Computed values

- Ni9WZr2 [P-4m2]: r2SCAN meta-GGA magnetic moment 0.2 μ_B/atom
- As4Si2Sr3 [C2/c]: HSE06 hybrid DFT theoretical Eg^dir 1.54 eV
- In3N5Y2 [Cmcm]: r2SCAN meta-GGA magnetic moment 0.0 μ_B/atom
- CoF6K2Pd [P4/mmm]: r2SCAN linear response, mean field mean-field T_N from linear-response exchange constants 863 K
- AlBe2CuSe4 [Pmn21]: HSE06 hybrid DFT theoretical Eg^dir 3.44 eV, crystal density 4.54 g/cm^3
- LiSnTe2 [I41/amd]: r2SCAN meta-GGA volume 28 Å³ per atom
- AgPdMoCl6 [C2/m], gap: HSE06, wavelength: 589, thickness: 500: r2SCAN+U+rVV10 theoretical Kane parameter Ep for the transition across the lowest direct bandgap 0.00 eV
- Au6S3Se [P1]: r2SCAN+D4 volume 25 Å³ per atom
- Mn3InCr2O9 [P63cm]: r2SCAN meta-GGA theoretical Eg^dir 0.71 eV
- AcSn2Br7 [P21]: r2SCAN+rVV10 theoretical bandgap energy 3.3 eV
- dirubidium oxide [I4/m]: r2SCAN+rVV10 magnetic moment 0.0 μ_B/atom
- BIrO3 [R-3c]: r2SCAN+U volume 9 Å³ per atom
- BrMn2NiO4 [P4/nmm]: DFT (PBE) magnetic moment 0.9 μ_B/atom
- Ba6PbPd [Immm]: a learned potential, which relaxed it where DFT didn't MLIP equilibrium volume V0 44.43 Å³ per atom, formation energy after relaxation with a machine-learned potential only -0.354 eV per atom, ML-predicted energy above hull at the ML-relaxed geometry 67 meV per atom
- NaO14S2V3 [R32]: DD-r2SCANH smallest vertical gap relative to the band gap Eg, both from DD-r2SCANH 0.13 eV
- LaMo4CN4 [P4/mmm], no spin: r2SCAN meta-GGA elastic shear modulus 160 GPa, E 391 GPa
- O2PtZn [P42/mmc]: r2SCAN meta-GGA crystal density 9.80 g/cm^3, energy relative to the most stable decomposition products 98 meV per atom, cohesive energy of the solid 4.19 eV per atom
- BCo4Y [P6/mmm], no spin: r2SCAN meta-GGA volume 12 Å³ per atom; vs lab value: BCo4Y (P6/mmm): volume 12.54 Å³/atom (diffraction)
- half-Heusler GaLiSn [F-43m]: r2SCAN meta-GGA crystal density 4.98 g/cm^3, energy relative to the most stable decomposition products 63 meV per atom, cohesive energy of the solid 2.81 eV per atom, DOS at the Fermi level 0.03 per eV per atom
- copper aluminum telluride [Pmc21]: HSEsol theoretical bandgap energy 1.7 eV; vs lab value: CuAlTe2 (I-42d): band gap 2.06 eV
- As2CaSn [I-42d]: DFT (PBE) ΔEf -0.5 eV per atom
- niobium oxide triiodide [P-421m]: r2SCAN+rVV10 ΔEf -1.2 eV per atom
- Janus PtSSe: HSE06 hybrid DFT theoretical bandgap energy 0.0 eV
- Li2MgSiSe4 [I-4]: r2SCAN+rVV10 magnetic moment 0.0 μ_B/atom
- Tm2In [P63/mmc]: the free ion's multiplets free-ion μ_eff of the f ion at 300 K 7.6 μ_B
- Cl2La2Sn [R-3m]: r2SCAN+rVV10 theoretical bandgap energy 0.3 eV
- lanthanum cobalt oxide [P-1]: r2SCAN+U energy relative to the most stable decomposition products -29 meV per atom
- Li13Pd3 [P4/mmm]: the RPA on formation and cohesion (on PBEsol's orbitals) energy of formation from the elements within the RPA -0.20 eV per atom, RPA cohesive energy 2.06 eV per atom
- Cu2MgO4 [C2/m]: r2SCAN+rVV10 crystal density 5.13 g/cm^3, energy relative to the most stable decomposition products 60 meV per atom, cohesive energy of the solid 4.35 eV per atom
- Ca2Fe2O5 [Ima2], element: F: r2SCAN+U average binding energy of interstitial F 2.55 eV per atom, volume expansion upon F insertion 0.4 %, number of F atoms inserted per formula unit 1, energy above the convex hull of competing phases when fully loaded with fluorine 57 meV per atom, abs(ΔV)/number of F atoms inserted 0.5 Å^3
- molybdenum sulfoselenide [R-3m]: r2SCAN+D4 magnetic moment 0.0 μ_B/atom
- C15 NaPt2 [Fd-3m]: r2SCAN meta-GGA ΔEf -0.4 eV per atom